DFT results

PET-OMat-S (machine-learned potential) run on Li3InGa2S6, sheet finished: average in-plane Young's modulus Y_2D = 37.54 N/m
DFT-PBEsol run on Pd2RuPtGe4 (space group No. 6) finished: heat of formation = -0.47 eV per atom
PET-MAD-S 1.6 (machine-learned potential) run on TiNbRu2 (space group Fm-3m) finished: speed of sound (longitudinal, polycrystalline) = 5.566 km/s, aggregate shear-wave velocity V_S = 3.090 km/s, elastic Debye temperature θ_D = 412.2 K
LAK run on CrTiTaN3 (space group No. 164) finished: electronic density of states near the Fermi level (within about 0.4 eV) = 0.372 states/eV per atom, spin polarization P close to the Fermi level = -13.03 %, highest spin magnetic moment among all atomic sites = 2.491 Bohr magnetons
DFT-HSE06 run on In4As3Sb (space group No. 38), -4.5% biaxial strain in the (001) plane (remark: doubtful: the step to a band edge, which was taken from another method's bands, may not hold here) finished: calculated band gap = 0.00 eV
TPSS run on indium(I) chloride, sheet finished: IP = 5.17 eV
PET-OMAD-S (machine-learned potential) run on PbTiO3 (space group Pm-3m), at 8 GPa finished: wavenumber of the lowest-lying optical phonon at the Brillouin zone centre (negative if imaginary) = -103.0 cm-1
DFT-PBE run on Mg2PtPd (space group No. 225) finished: calculated band gap = 0.00 eV
PBE+D3(BJ) run on TaNF (space group P3m1) finished: mass density = 8.828 g/cm3, average nearest-neighbour interatomic distance = 2.091 Å, lattice constant a = 3.163 Å, ⟨d_NN⟩ (N site, 3-fold coordination) = 1.995 Å
MACE-MPA-0 (machine-learned potential) run on TiWRuAl2 (space group No. 107) finished: average volume per atom = 15.0 Å³ per atom
DFT-PBEsol run on HfGe2TiO8 (space group No. 12), -2% biaxial strain in the (010) plane finished: electron effective mass m* = 0.48 m_0
DFT-PBEsol run on MoCrC2 (space group No. 194) (remark: doubtful: the average over energy may be far from the value at the Fermi level itself, and can even change the other way) finished: electronic density of states near the Fermi level (within about 0.2 eV) = 0.311 states/eV per atom
PET-OMat-S (machine-learned potential) run on Na2AsF (space group No. 187), at 5 GPa finished: average volume per atom = 18.3 Å³ per atom
DFT-PBE run on TaVN2 (space group No. 44), on the lattice of TaNbN2 finished: electronic density of states near the Fermi level (within about 0.2 eV) = 0.094 states/eV per atom
PBE+U run on Mn2TeO4 (space group No. 14) finished: highest spin magnetic moment among all atomic sites = 4.610 Bohr magnetons
DFT-r2SCAN run on MoVS4, sheet, +2% uniaxial strain in its plane, at right angles to a shortest lattice vector finished: electronic density of states near the Fermi level (within about 0.2 eV) = 0.450 states/eV per atom, elastic strain energy = 3.893 meV/atom, uniaxial stress (tension positive) = 2.165 N/m
PW91 run on cubic copper(I) selenide (space group No. 225) finished: heat of formation = 0.10 eV per atom [observed: formation enthalpy = -55 kJ/mol (α cubic)]
DFT (LDA) run on Ru5Pt3Ni2 (space group No. 10) (remark: doubtful) finished: electronic density of states near the Fermi level (within about 0.2 eV) = 1.354 states/eV per atom
DFT-PBEsol run on germanium antimonide (space group No. 225), on the lattice of SnSb finished: calculated band gap = 0.00 eV
HSE06@PBE run on Ga2PAs (space group No. 156), +0.8% biaxial strain in the (0001) plane finished: calculated band gap = 1.48 eV [observed: unstrained Ga2PAs (alloy, F-43m): band gap = 2.0 eV (300 K)]
revPBE+D3(BJ) run on purple plague (AuAl2) (space group No. 225) finished: average volume per atom = 17.5 Å³ per atom [observed: volume = 18.00 Å³/atom (diffraction)]
GLLB-SC run on Zn3S2Se (space group No. 156), +2.4% biaxial strain in the (11-20) plane finished: electron effective mass m* = 0.16 m_0
DFT-PBEsol run on Ge3Si (space group P-6m2) finished: wavenumber of the lowest-lying optical phonon at the Brillouin zone centre (negative if imaginary) = 48.75 cm-1
MACE-MPA-0 (machine-learned potential) run on EuGe2-type calcium disilicide, -1.5% biaxial strain in the (11-20) plane finished: wavenumber of the lowest-lying optical phonon at the Brillouin zone centre (negative if imaginary) = 179.2 cm-1